With HSE06, we obtain for Ta4NbW (C2/m) an atomic volume of 18 Å^3/atom.
Calculations on K2CdThTe2S2 (P2/m) with PET-MAD-S 1.6+D3(BJ) (machine-learned potential) yield an atomic volume of 31 Å^3/atom.
With PET-OMat-S (machine-learned potential), we obtain for ordered Sn0.5Ge0.5 (Pmm2) an atomic volume of 30 Å^3/atom.
Calculations on Ti2V2Au (I4/mmm) with LAK yield an atomic volume of 16 Å^3/atom.
Experimentally, unstrained WCo3 (P63/mmc) has a volume of 11.69 Å³/atom (diffraction). With EAM (force field), we obtain for χ-WCo3 (-2% (0001) biaxial strain) an atomic volume of 12 Å^3/atom.
With OFR2, we obtain for La2NiZn (Amm2) (at a pressure of 1.5 GPa) an atomic volume of 24 Å^3/atom.
With LDA, we obtain for GaPS2Se2 (C2) an atomic volume of 23 Å^3/atom.
With PET-OMAD-S (machine-learned potential), we obtain for Ta2VB4 (Immm) an atomic volume of 10 Å^3/atom.